formula; symmetry; system; method; remark; result; measured
KNaMgCdBi2; Pmm2; -; MACE-MPA-0 (machine-learned potential); -; "shear modulus (Hill average) 7.55 GPa; Young's modulus (Hill average) 19.15 GPa; Poisson's ratio (Hill average) 0.268; longitudinal speed of sound in a polycrystal 2.135 km/s; transverse speed of sound in a polycrystal 1.203 km/s; elastic Debye temperature 124.6 K"; -
Mn3PtPdNi7; Pmmm; at 6 GPa; WC; -; net magnetic moment 1.17 μB/atom; -
Au3Cu; Pm-3m; +2% biaxial strain in the (111) plane, other dimensions held; r²SCAN; -; calculated band gap 0.00 eV; unstrained Au3Cu (ordered L1_2, Pm-3m): band gap = 0 eV (metallic, no gap)
MgCePt2P2; P-3m1; -; HSE06; -; volume 17.6 Å³/atom; -
Sc4SiGeS2; Cmmm; -; PET-MAD-S 1.6 (machine-learned potential); -; bulk modulus 82 GPa; -
C8H5ClN4; P-1; at 4.5 GPa; HSE06+D3(BJ); doubtful: the cell isn't fully relaxed; "calculated smallest direct gap 3.479 eV; hole mass (harmonic mean over directions) 1.120 m_e"; -
La4AgAuGa4; Cm; -; PBEsol; -; "density 7.829 g/cm³; mean distance to the nearest neighbour 2.833 Å; lattice constant a 10.80 Å; lattice constant b 4.613 Å; lattice constant c 11.06 Å; β of the conventional cell 118.7 °"; -
V2AlC MAX phase; P63/mmc; -2.4% biaxial strain in the (11-20) plane; PBEsol; -; "density of states within about 0.2 eV of the Fermi level 0.532 states/eV per atom; energy relative to the unstrained cell 17.74 meV/atom; mean in-plane stress, positive in tension -10.24 GPa"; -
W4VB6; Cmmm; -; LAK; -; density of states within about 0.4 eV of the Fermi level 0.350 states/eV per atom; -
RbKNaSb; P63mc; -; LDA; -; calculated band gap 0.43 eV; -
Nb3ReS8; P-6m2; -; LDA; -; density of states within about 0.4 eV of the Fermi level 0.662 states/eV per atom; -
GeSi7C2; R3m; -; r²SCAN; -; density of states within about 0.2 eV of the Fermi level 0.069 states/eV per atom; -
CuMoO4; Cmcm; -; r²SCAN; -; volume 12.8 Å³/atom; CuMoO4 (P-1): volume = 12.68 Å³/atom (diffraction)
Sr3Ta2HfO9; P-3m1; -; PBEsol; -; "elastic constant C33 264.2 GPa; elastic constant C44 121.0 GPa; Poisson's ratio (Hill average) 0.306; longitudinal speed of sound in a polycrystal 6.164 km/s; transverse speed of sound in a polycrystal 3.260 km/s; elastic Debye temperature 458.5 K"; -
Mo5RuGe2; P-4m2; -; PBEsol; -; lowest optical phonon at the zone centre (negative if imaginary) 107.1 cm⁻¹; -
Cd2SnS3; P-3m1; -; PBEsol; -; volume 21.1 Å³/atom; -
TaNb2W4Cu; R-3m; -; LDA; doubtful: it includes the strain energy of another functional's geometry; formation energy 0.12 eV/atom; -
InAl4NAs4; R3m; -; r²SCAN; -; "density 4.197 g/cm³; mean distance to the nearest neighbour 2.311 Å; lattice constant a 3.908 Å; lattice constant c 48.13 Å; mean distance from the As site to its 4 nearest neighbours 2.457 Å"; -
C6H6N4O2; P-1; +1% biaxial strain in the (100) plane; HSE06+D3(BJ); doubtful; mean electron effective mass 2.31 m_e; -
C12H12CrO6; R3; at 0.5 GPa; r2SCAN+D3(BJ); -; "lattice constant a 12.20 Å; lattice constant c 6.719 Å; density 1.751 g/cm³; mean distance to the nearest neighbour 1.136 Å; shortest distance from H to its first shell of neighbours 0.986 Å; longest distance from H to its first shell of neighbours 1.093 Å"; C12H12CrO6 (R3) at ambient pressure: a = 12.698, c = 6.858 Å (293 K, diffraction)
MgCoAl4O8; F-43m; -; revTPSS; -; "hole mass (harmonic mean over directions) 4.014 m_e; largest spin moment on one atom 2.558 μB"; -
In2HfSe3; P21/m; -; HSE06; -; calculated band gap 0.49 eV; -
C28H12F4N4O2S2; P-1; at 2 GPa; rVV10; doubtful: the cell isn't fully relaxed; volume 10.0 Å³/atom; C28H12F4N4O2S2 (P-1) at ambient pressure: volume = 11.58 Å³/atom (298 K, diffraction)
SiP2O6F2; P-3; +1.5% biaxial strain in the (0001) plane, other dimensions held; HSE06+D3; -; calculated band gap 8.41 eV; -